Simulation summary

* FrCuO [Cmcm], F substituting for O, 12.5% F: r2SCAN0 (remark: doubtful) net spin moment of the cell 0.000 μB, largest spin moment on one atom 0.000 μB
* Ru1 Ta3 [Fm-3m]: r²SCAN lattice constant a 6.430 Å
* Ge1 Mg1 N2 [I-42d], point defect As_N, 1 of 20 replaced: PBEsol computed widest gap near the Fermi level 1.740 eV, computed gap between filled and empty levels 1.740 eV [experimental value: Ge1 Mg1 N2 (Pna21): band gap 4.28 eV (film, optical transmittance)]
* Pt2 Si1 Sr1 [P6_222], (11-20) surface, thickness t = 7.2 Å: r²SCAN mean distance to the nearest neighbour 2.486 Å, distance between the film's outermost nuclei 6.255 Å, shortest distance between two atoms 2.262 Å
* Al2 Ge1 O4 [Ama2], point defect O_i[0], relative to the pure elements, supercell of 42 atoms: HSE06 defect formation energy -1.09 eV
* Nb5Cr4Fe [P4/mmm], (110) surface, 8.6 Å film: r²SCAN computed band gap 0.00 eV
* TaCoTe2 [P21/c], Se substituting for Te (5-fold site), 1 in 16: HSE06+D3(BJ) substitution energy -0.39 eV
* Al1 Cr2 [P-3m1], (10-10) surface, thickness t = 14.1 Å: HSE06 (remark: doubtful: it includes the strain energy of another functional's geometry) surface energy 3.66 J/m²
* hexagonal WSi2, point defect As_W, 1 of 9 replaced: SevenNet-0 (machine-learned potential) substitution energy 2.47 eV
* N2 O1 Zr2 [C2/m], (110) surface, thickness t = 11.7 Å: vdW-DF2 computed smallest direct gap 1.740 eV
* K2TeBr4I2 [I4/m], neutral K vacancy, 36-atom cell: r²SCAN (remark: doubtful: the moment doesn't fit the electron count, so bands are partly filled on this k-mesh) net spin moment of the cell 0.750 μB, largest spin moment on one atom 0.030 μB
* NpCuPO [P4/nmm]: PBEsol+U+D3(BJ) net moment 0.83 μB per atom